1. RuCo3GeSi3 (R3): PET-OMat-S (machine-learned potential) atomic volume 11.9 Å³ per atom
2. CuCo (P6_3/mmc), +1.6% uniaxial strain along [1-100]: PBEsol lattice constant a 2.481 Å, length of lattice vector c 8.302 Å, D_calc 9.299 g/cc, mean NN distance 2.439 Å, distance from cobalt to the closest atom in its first coordination shell 2.439 Å, d_max from Co to its first coordination shell 2.519 Å
3. Ni2Si (Fm-3m): SevenNet-l3i5 (machine-learned potential) atomic volume 12.5 Å³ per atom; vs measured: Ni2Si (P63/mmc): volume 10.51 Å³/atom (diffraction)
4. pyrite-type TiO2: vdW-DF-C09 calculated lowest direct bandgap 1.758 eV; vs measured: TiO2 (anatase, I41/amd): smallest direct gap 3.5 eV
5. O3-NaScO2 (R-3m), +2.4% uniaxial strain along [0001], other dimensions held: PET-MAD-S 1.6+D3(BJ) (machine-learned potential) ΔE vs. the undeformed cell 3.719 meV atom⁻¹, longitudinal stress in uniaxial tension (+) or compression (−) 4.203 GPa
6. AlInScN3 (P3m1), -0.75% biaxial strain in the (10-10) plane: LDA atomic volume 10.4 Å³ per atom
7. chalcopyrite CuGaSe2 (I-42d), at 2 GPa: PBEsol dilatation ΔV/V -2.561 %
8. BaNbMnP2 (I-4m2): PBE (remark: doubtful: it includes the strain energy of another functional's geometry) E_form -0.80 eV/atom
9. L21 Co2FeSi: PBEsol atomic volume 10.8 Å³ per atom
10. L12 Pt3Ga (Pm-3m), +0.75% uniaxial strain along [111]: PET-OMat-S (machine-learned potential) ΔE vs. the undeformed cell 0.614 meV atom⁻¹, longitudinal stress in uniaxial tension (+) or compression (−) 1.684 GPa
11. ordered Mg0.5Zn0.5Se (R-3m): PET-MAD-S 1.6 (machine-learned potential) (remark: doubtful: the cell is unstable against strain in DFT) stiffness matrix element C44 29.58 GPa, ν (Hill average) 0.307, longitudinal acoustic velocity (polycrystalline average) 4.671 km s⁻¹, v_t (polycrystal) 2.466 km s⁻¹, Debye temperature (elastic) 303.6 K
12. ZrV (Pm-3m): PBE net spin moment 0.00 μB/atom
13. Cs2AgInBr3Cl3 (Fmm2): r2SCAN atomic volume 31.5 Å³ per atom
14. In2Ca2O5 (Ima2): MACE-MPA-0 (machine-learned potential) wavenumber of the lowest-lying optical phonon at the Brillouin zone centre (negative if imaginary) -40.11 cm-1
15. ordered Hf0.75Zr0.25S2 (P-4m2): vdW-DF-cx calculated band gap 0.64 eV
16. NaHS (P2_1/m): PBEsol atomic volume 16.5 Å³ per atom